cobalt(II) telluride (CoTe) (P6₃/mmc) (at a pressure of 2 GPa) was studied in DFT (LDA), where its electronic DOS in a window of about ±0.2 eV centered on the Fermi energy equals 0.762 states/eV per atom and its Fermi velocity averaged over the Fermi surface equals 3.631 10⁵ m/s.
Within GFN1-xTB (tight binding), thiospinel Ti₂CuS₄ (Fd3̄m) ((001)-plane biaxial strain: +2%, cell clamped out of plane) is found to have an electronic DOS in a window of about ±0.4 eV centered on the Fermi energy of 1.044 states/eV per atom, a strain energy of 7.809 meV atom⁻¹ and a direction-averaged in-plane stress σ_ip (positive for tension) of 3.168 GPa.
Within DFT-r2SCAN, beta-silicon nitride (+3.6% axial strain in the [11̄00] direction) (remark: doubtful) is found to have an average electron effective mass of 0.68 m_e. In the lab, Si3N4 (amorphous) shows an electron mass of 0.5 m_e (film, approximate value).
orthorhombic dimolybdenum carbide was studied in DFT-PBEsol, where its electronic DOS in a window of about ±0.4 eV centered on the Fermi energy equals 0.563 states/eV per atom.
Within DFT-PBE, BaSrOTe (P4/mmm) (remark: doubtful) is found to have a harmonic mean of the directional hole effective masses of 1.008 m_e.
rock-salt titanium monocarbide (at a pressure of 8 GPa) was studied in DFT-PBEsol, where its a-axis lattice constant equals 4.254 Å, its ρ_calc equals 5.166 g cm⁻³, its mean nearest-neighbor separation equals 2.127 Å, its distance from carbon to the closest atom in its first coordination shell equals 2.127 Å, its maximum distance from C to its first-shell neighbors equals 2.127 Å and its volume change equals -2.809 %. When TiC (NaCl (B1) type, Fm-3m) at ambient pressure is measured, a = 4.329 Å (stoichiometric composition). When TiC (face centered cubic, Fm-3m) at ambient pressure is measured, the density is 4.92 g/cm³.
MoPdGe (P-62m) was studied in MACE-MPA-0 (machine-learned potential) (remark: doubtful: it relaxed to a cell whose proportions differ from the given one's by over 8%), where its C44 equals 114.8 GPa, its Hill-averaged Poisson ratio equals 0.354, its polycrystalline P-wave velocity equals 5.309 km/s, its polycrystalline transverse sound velocity equals 2.527 km/s and its Θ_D (elastic) equals 343.6 K.
Within HSE03, an atomically thin sheet of molybdenum diselenide (MoSe₂) (+2.4% in-plane uniaxial strain perpendicular to the shortest lattice vector, other dimensions fixed) is found to have an EA of 3.91 eV.
Cu₂RbKO₃ (R3̄m) was studied in DFT-PBE (remark: without LO-TO splitting), where its highest optical phonon frequency at Γ equals 700 1/cm.
Ti2CTe2 (I4/mmm) was studied in DFT (LDA), where its wavenumber of the lowest-lying optical phonon at the Brillouin zone centre (negative if imaginary) equals 98.76 1/cm.
GeSi5C6 (P3m1) (+3% uniaxial strain along [11-20]) was studied in HSE06@PBE, where its calculated E_g^dir equals 4.080 eV.
Within HSEsol, FePbO₂ (P4/mmm) is found to have a calculated energy gap of 0.00 eV.
Within PET-OMat-S (machine-learned potential), L10 CuAu (-0.5% biaxial strain parallel to (001)) is found to have a strain energy of 0.103 meV atom⁻¹ and a direction-averaged in-plane stress σ_ip (positive for tension) of -0.230 GPa.
Al₄SbAs₃ (P4̄3m) ((001)-plane biaxial strain: +1.5%, cell clamped out of plane) was studied in GFN1-xTB (tight binding), where its strain energy equals 4.485 meV atom⁻¹ and its direction-averaged in-plane stress σ_ip (positive for tension) equals 2.034 GPa.
La2In3Sn2Pb (Pmmm) was studied in DFT-PBE, where its total DOS at the Fermi energy equals 0.589 states/eV per atom.
Within DFT-PBE, ZrHfC₂ (R3̄m) (+4.5% [11̄00]/[0001] shear strain) is found to have a calculated energy gap of 0.00 eV.
zinc-blende InP (F-43m) (+2% biaxial strain in the (001) plane, other dimensions held) was studied in GFN1-xTB (tight binding), where its strain energy equals 9.235 meV atom⁻¹ and its direction-averaged in-plane stress σ_ip (positive for tension) equals 2.650 GPa.
lithium aluminum oxide (LiAlO₂) (R3m) (at a pressure of 4.5 GPa) was studied in PET-OMat-S (machine-learned potential), where its volume equals 8.8 Å^3/atom. As measured, LiAlO2 (P41212) at ambient pressure has a volume of 10.43 Å³/atom (345 K, diffraction).
V₂TiZrO₈ (C222) (-0.5% axial strain in the [100] direction) was studied in DFT-r2SCAN, where its magnetic moment equals 0.17 Bohr magnetons per atom.
Within DFT-r2SCAN, GeSiO₄ (Cmmm) is found to have a calculated E_g^dir of 4.059 eV.
Within Stillinger-Weber (force field), Cd₂SSe (P3m1) (+0.8% biaxial strain parallel to (101̄0)) is found to have a strain energy of 1.243 meV atom⁻¹ and a direction-averaged in-plane stress σ_ip (positive for tension) of 0.926 GPa.
Within PET-OMat-S (machine-learned potential), sodium triselenide (Na₂Se₃) (Cmc2₁) is found to have a volume of 25.4 Å^3/atom.
AgLiCl₂ (R3̄m) (-1% axial strain in the [0001] direction) was studied in DFT-PBEsol, where its volume equals 18.4 Å^3/atom.
Within DFT-PBE, Ni₅PtFe₄ (P2/m) (-3% biaxial strain parallel to (100)) is found to have a magnetic moment of 1.40 Bohr magnetons per atom.
Ni₂ZnO₄ (Fd3̄m) (+3.6% biaxial strain parallel to (111)) was studied in DFT-PBEsol, where its calculated energy gap equals 0.00 eV.
lithium chloride (LiCl) (P6₃mc) was studied in DFT-PBE, where its harmonic mean of the directional hole effective masses equals 1.367 m_e.
HgSrPCl (Pmm2) was studied in DFT-PBE, where its polycrystalline transverse sound velocity equals 1.470 km/s and its Θ_D (elastic) equals 158.1 K.
Within DFT (LDA), ZnSnO2 (Pmm2) (remark: doubtful: it includes the strain energy of another functional's geometry) is found to have a formation energy per atom of -1.25 eV atom⁻¹.
A sheet of WTe2 (+3% uniaxial strain along a shortest lattice vector) was studied in SCAN, where its calculated energy gap equals 1.06 eV.
MoWSSe₃ (P3m1) (+2% axial strain in the [112̄0] direction) was studied in DFT (LDA), where its calculated energy gap equals 0.61 eV.
Mo₆C₅ (C2/m) (+3% axial strain in the [100] direction) was studied in DFT-PBEsol, where its maximum distance from C to its first-shell neighbors equals 2.221 Å and its average strain perpendicular to the loading direction equals -0.757 %.
zinc silicon nitride (ZnSiN₂) (P3m1) (-0.5% axial strain in the [0001] direction) was studied in DFT-PBEsol (remark: without LO-TO splitting), where its highest optical phonon frequency at Γ equals 1003 1/cm.